DFT results

Ga₃AsSb₂ (P3m1, #156); LDA; density of states within about 0.2 eV of the Fermi level: 0.030 states/eV per atom
SnSi2O6 (C222), at 12 GPa; r²SCAN; theoretical band gap: 2.75 eV
NiAs-type vanadium monophosphide; r²SCAN (remark: doubtful: a missing or small moment may come from starting with too little spin, or none); volume: 13.3 Å³ per atom [experimental value: volume = 13.62 Å³/atom (diffraction)]
alpha-MgLiP, ε_[110] = +0.5%, uniaxial; LDA; energy relative to the unstrained cell: 0.134 meV/atom; uniaxial stress, positive in tension: 0.541 GPa
AlRuLa₂O₆ (P4/mmm, #123), external pressure of 4 GPa; PBE (remark: doubtful); net moment: 0.06 μB per atom
InNi₂Ag₃ (P6̄m2, #187); r²SCAN; density of states within about 0.2 eV of the Fermi level: 0.580 states/eV per atom
SnHgTeSe, sheet, +1.5% uniaxial strain in its plane, at right angles to a shortest lattice vector; PET-OMat-S (machine-learned potential); energy relative to the unstrained cell: 1.190 meV/atom; uniaxial stress, positive in tension: 0.572 N/m
Al₂Ru₄NbTi (P4/mmm, #123), +2% (001) biaxial strain; PBEsol; density of states within about 0.2 eV of the Fermi level: 0.625 states/eV per atom; energy relative to the unstrained cell: 13.57 meV/atom; mean in-plane stress, positive in tension: 7.924 GPa